1. In2Al2GaN5 in C2: DFT-PBE enthalpy of formation -0.70 eV atom⁻¹
2. PtPd2Ni3Si3 in Pm, +2% biaxial strain in the (001) plane: optB88-vdW volume 13.5 Å^3/atom
3. CoFe2O4 in Fd-3m, -3% biaxial strain in the (001) plane: DFT-PBEsol volume 9.1 Å^3/atom
4. NaSb in P63/mmc, wurtzite input cell: r2SCAN+rVV10 (remark: doubtful) average band velocity magnitude at EF 3.611 10⁵ m/s
5. Al3P2As in P3m1: DFT-PBEsol (remark: without LO-TO splitting) highest-frequency Γ mode without LO–TO splitting 434 1/cm
6. stannous oxide, two-dimensional (2D) nanosheet, uniaxial strain of +2.4% in the sheet plane, transverse to the shortest primitive vector, no Poisson relaxation: RPBE ionization potential (IP) 5.10 eV
7. Al2GaP2As in P3m1: PBE+D3(BJ) volume 21.2 Å^3/atom
8. CdMg4S4Te in R3m, under biaxial strain of -2% in the (0001) plane: PET-OMAD-S+D3(BJ) (machine-learned potential) volume 23.4 Å^3/atom
9. MnIr3 in Cmcm, under biaxial strain of -1% in the (001) plane: DFT-PBEsol net magnetic moment μ 0.00 μB per atom
10. ZnAl2P2I2 in C2, under biaxial strain of -2% in the (001) plane: MACE-MPA-0 (machine-learned potential) energy difference ΔE with respect to the unstrained lattice 4.238 meV per atom, average in-plane stress (tensile positive) -1.167 GPa
11. KSrZrNbO6 in P4/nmm: DFT (LDA) (remark: doubtful: it includes the strain energy of another functional's geometry) enthalpy of formation -3.44 eV atom⁻¹
12. SnOSe in P213: DFT (r2SCAN) volume 17.2 Å^3/atom
13. Sc2AlN3 in I4/mmm, under biaxial strain of +1.2% in the (110) plane: PET-OMat-S+D3(BJ) (machine-learned potential) volume 10.6 Å^3/atom
14. 1T-tin(IV) selenide in P-3m1: GW (G0W0@PBE) calculated VBM–CBM gap 0.90 eV; vs experiment: band gap 1.03 eV (CdI2 type, single crystal, 77 K, indirect, forbidden transitions, phonon energy ignored, optical absorption edge)
15. rocksalt silver(I) chloride in Fm-3m, under biaxial strain of +2.4% in the (111) plane: GFN1-xTB (tight binding) electron effective mass 0.74 m_0; vs experiment: unstrained AgCl (Fm-3m): electron mass 0.302 m_e
16. InAuAl2P4 in Pmm2, -2.4% [010] uniaxial strain: MACE-MPA-0 (machine-learned potential) energy difference ΔE with respect to the unstrained lattice 2.849 meV per atom, axial stress under uniaxial loading (tensile positive) -1.671 GPa
17. RbInZr2O6 in I-42m: HSE06@PBE calculated smallest direct gap 3.129 eV
18. ordered W0.5Mo0.5Se2 in P-6m2, under biaxial strain of +2% in the (0001) plane: rev-vdW-DF2 volume 21.2 Å^3/atom
19. AuAg9In2 in Cmmm, -1.2% biaxial strain in the (001) plane: DFT-PBE first-shell Au bond distance (max.) 2.959 angstrom, strain along the (001) plane normal 1.549 %
20. Be5Zn in P6/mmm, on the lattice of Be5Sc: DFT-PBE density of states N(E) averaged over approximately EF ± 0.2 eV 0.211 states/eV per atom
21. lanthanum pyrosilicate in P21/m, under biaxial strain of +1% in the (001) plane: DFT (r2SCAN) calculated smallest direct gap 5.473 eV
22. Cd3BN3 in P4/mmm, +2% [100] uniaxial strain: rev-vdW-DF2 density of states N(E) averaged over approximately EF ± 0.2 eV 0.085 states/eV per atom
23. CuMnSb in I-4m2, -4.5% [100] uniaxial strain, lateral dimensions fixed: DFT-PBE net magnetic moment μ 0.00 μB per atom
24. PtCo3SiS2 in R-3m: RPBE density of states N(E) averaged over approximately EF ± 0.2 eV 0.728 states/eV per atom, spin polarization ratio near the Fermi energy 6.29 %, largest local magnetic moment (spin contribution) 0.683 μB
25. silver fluorosilicate in Fm-3m: MS2 enthalpy of formation -2.02 eV atom⁻¹
26. Ni3Zn3In2 in Pmm2: rSCAN density of states N(E) averaged over approximately EF ± 0.2 eV 0.503 states/eV per atom
27. Sr3Hf2SnO9 in P-3m1: DFT-PBEsol volume 13.6 Å^3/atom
28. manganese monoxide in R-3m: DFT (r2SCAN) volume 10.8 Å^3/atom; vs experiment: MnO (Fm-3m): volume 10.98 Å³/atom (diffraction)
29. Ba2PCl in R-3m: DFT-PBEsol calculated smallest direct gap 1.038 eV
30. TiAl in Pm-3m, on the lattice of ScAl: DFT-PBE density of states N(E) averaged over approximately EF ± 0.2 eV 1.443 states/eV per atom, average band velocity magnitude at EF 2.436 10⁵ m/s
31. PtIrSi in F-43m: revPBE density of states N(E) averaged over approximately EF ± 0.2 eV 0.292 states/eV per atom, average band velocity magnitude at EF 10.57 10⁵ m/s
32. ordered WSe0.5Te1.5 in P3m1, at a pressure of 1.5 GPa: HSE06@PBE calculated smallest direct gap 1.451 eV